First-principles data

1. C5FeS5 [C2/c], under 4 GPa: rVV10 (remark: doubtful: two programs disagree under rVV10) mean electron mass 4.68 electron masses
2. C6Al2Cl10N2S4 [P-1], at 0.5 GPa: HSE06+D3(BJ) volume 20.9 Å³ per atom [expt.: C6Al2Cl10N2S4 (P-1) at ambient pressure: volume = 22.63 Å³/atom (293 K, diffraction)]
3. TiHfSr3O7 [I4mm], +2.25% isotropic strain within the (110) plane: r²SCAN lattice constant a 4.034 Å, lattice constant c 21.04 Å, density 5.835 g/cm³, mean distance to the nearest neighbour 2.161 Å, shortest distance from Ti to its first shell of neighbours 1.943 Å, longest distance from Ti to its first shell of neighbours 2.017 Å
4. Sn5AuIr4 [P4/mmm]: MACE-MPA-0 (machine-learned potential) (remark: without LO-TO splitting) top optical phonon 180 cm⁻¹
5. FeNi3 [Pmmn], -2% isotropic strain within the (001) plane: HSE net moment 1.36 μB per atom [expt.: unstrained FeNi3 (Cu3Au type, Pm-3m): saturation moment per atom = 1.2 μB (0 K, ordered state)]
6. Pb4BeS5 [R-3m]: r²SCAN volume 23.6 Å³ per atom
7. Cs6AgAuSe2 [P-6m2]: GGA-PBEsol lowest optical phonon at the zone centre (negative if imaginary) -25.69 cm⁻¹, mean electronic relative permittivity 4.107, long-wavelength refractive index (mean over directions) 2.027
8. BiInK2Br6 [R3]: HSE calculated band gap 1.98 eV
9. Sn2PbCaO6 [Fm-3m]: r²SCAN energy relative to the P4/mmm structure 4.07 meV/atom
10. Ba3PSb [Pmmn]: r²SCAN median energy of the optical transitions 3.224 eV
11. ReNaO4 [I4_1/amd]: GGA-PBEsol volume 16.7 Å³ per atom
12. C6H2Cl2O4 [P2_1/c], +2% isotropic strain within the (001) plane: HLE16 calculated smallest direct gap 1.292 eV
13. TiMnRuAl [F-43m], spins tetrahedral: BLYP (remark: doubtful: it includes the strain energy of another functional's geometry) energy relative to the parallel start 79.03 meV per Mn atom
14. GePb8C3 [P3m1], +1% isotropic strain within the (0001) plane: HSEsol density of states within about 0.4 eV of the Fermi level 0.335 states/eV per atom
15. Ni2Se3 [P21/m]: GGA-PBEsol volume 16.8 Å³ per atom
16. C3S8 [P-1], under 2 GPa: MACE-MPA-0+D3(BJ) (machine-learned potential) volume 18.2 Å³ per atom [expt.: C3S8 (P-1) at ambient pressure: volume = 20.98 Å³/atom (diffraction)]